We ran DFT-PBEsol on perovskite KMgF₃ [Pm3̄m] (biaxial ε_∥ = +1.6%, (001) plane) and found that its volume is 13.0 Å³/atom. When unstrained KMgF3 (Pm-3m) is measured, the volume is 12.70 Å³/atom (diffraction).
We ran MACE-MPA-0 (machine-learned potential) on cubic Pd₂Si [Fm3̄m] and found that its lowest optical phonon at the zone centre (negative if imaginary) is 174.3 cm⁻¹.
We ran optB86b-vdW on rock salt SrS [Fm3̄m] (-1% [001] uniaxial strain) and found that its hole mass (harmonic mean over directions) is 0.517 m_e, its energy relative to the unstrained cell is 1.131 meV/atom and its uniaxial stress, positive in tension is -1.278 GPa.
When rhombohedral TiSiC₂ [R3m] (biaxial ε_∥ = -1%, (0001) plane) is calculated with WC, the volume is 11.5 Å³/atom.
When rock salt ScN [Fm3̄m] (biaxial ε_∥ = +2.25%, (001) plane) is calculated with DFT (r2SCAN) (remark: without LO-TO splitting), the highest zone-center phonon is 344 cm-1. As measured, ScN (Fm-3m) has a highest zone-centre phonon of 340.7 cm⁻¹ (film, spectroscopic ellipsometry).
We ran PET-OMat-S+D3(BJ) (machine-learned potential) on tetragonal YScN₂ [P4̄m2] and found that its elastic constant C44 is 56.55 GPa, its Poisson's ratio (Hill average) is 0.370, its longitudinal speed of sound in a polycrystal is 6.507 km/s, its transverse speed of sound in a polycrystal is 2.959 km/s and its elastic Debye temperature is 393.6 K.
We ran PBE+rVV10L on tetragonal NbTaW₂ [P4/mmm] and found that its density of states within about 0.2 eV of the Fermi level is 0.693 states/eV per atom and its mean Fermi velocity is 6.646 10⁵ m/s.
We ran GLLB-SC on zinc-blende CdS [F-43m] (+1.2% biaxial strain in the (001) plane) and found that its hole mass (harmonic mean over directions) is 0.437 m_e. As measured, unstrained CdS (wurtzite, zincblende) has a hole mass of 0.8 m_e (300 K).
When trigonal AlBPSb [P3m1] is calculated with GW (G0W0 from PBEsol), the calculated band gap is 1.19 eV.
When Sr4Se3O [Pm-3m] is calculated with WC, the formation energy is -2.05 eV/atom.
When trigonal InGaP₂ [P3m1] (+2.4% [0001] uniaxial strain) is calculated with LAK, the energy relative to the unstrained cell is 5.195 meV/atom and the uniaxial stress, positive in tension is 3.139 GPa.
When tetragonal BAlP₂ [P4̄m2] is calculated with DFT-PBEsol, the shear modulus (Hill average) is 74.86 GPa, the Young's modulus (Hill average) is 184.8 GPa, the elastic constant C11 is 224.4 GPa, the elastic constant C12 is 32.67 GPa and the elastic constant C13 is 74.23 GPa.
We ran DFT (LDA) on cubic NbTa [Pm3̄m] and found that its volume is 17.3 Å³/atom.
When rutile GeO₂ [P4₂/mnm] (at a pressure of 1.5 GPa) is calculated with DFT-PBEsol, the bulk modulus is 237 GPa. Measurements on GeO2 (rutile structure, P42/mnm) at ambient pressure find a bulk modulus of 257.6 GPa (298 K, adiabatic).
When trigonal TiCu [P3m1] is calculated with DFT (r2SCAN), the formation energy is 0.11 eV/atom. In the lab, TiCu (P4/nmm) shows a formation enthalpy of -22.2 kJ/mol (powder, calorimetry).
When cubic CsCaCl₃ is calculated with r²SCAN+rVV10, the volume is 31.0 Å³/atom.
When cubic Ge₅C₃ [P4̄3m] is calculated with GFN1-xTB (tight binding), the shear modulus (Hill average) is 68.89 GPa, the Young's modulus (Hill average) is 173.6 GPa, the highest zone-centre vibration of the computed cell is 513.4 cm⁻¹, the energy of mixing from Ge and C in the Fd-3m structure is 1014 meV/atom, the Poisson's ratio (Hill average) is 0.260 and the Vickers hardness (empirical estimate) is 10.40 GPa.
When rock salt YS [Fm3̄m] is calculated with DFT-PBEsol, the bulk modulus is 104 GPa. When YS (Fm-3m) is measured, the bulk modulus is 93 GPa.
When cubic Ta [Im3̄m] (at a pressure of 1.5 GPa) is calculated with revPBE, the density of states within about 0.2 eV of the Fermi level is 1.290 states/eV per atom, the mean Fermi velocity is 6.161 10⁵ m/s, the Drude plasma energy (mean over directions) is 9.118 eV and the resistivity times mean free path, ρλ (mean over directions) is 4.117 10⁻¹⁶ Ω m². As measured, Ta (Im-3m) at ambient pressure has a plasma energy of 7.2 eV (295 K, Drude fit).
When InSb is calculated with mBJ, the calculated band gap is 0.39 eV. Experimentally, InSb (F-43m) has a band gap of 0.17 eV (zincblende, 300 K).
We ran DFT (r2SCAN) on tetragonal HfVGe₂ [P4/mmm] (remark: not the ground state; doubtful) and found that its lowest optical phonon at the zone centre (negative if imaginary) is 91.42 cm⁻¹.
When LiAl [Fd-3m] (on the lattice of LiZn) is calculated with DFT-PBEsol, the density of states within about 0.2 eV of the Fermi level is 0.162 states/eV per atom and the mean Fermi velocity is 5.283 10⁵ m/s.
We ran DFT-PBEsol on GaCu2 [I4/mmm] (on the lattice of ScCu2) and found that its calculated band gap is 0.00 eV.
We ran DFT-PBE on tetragonal Ga₂AlBN₄ [P4̄2m] and found that its electron effective mass is 0.29 m_e.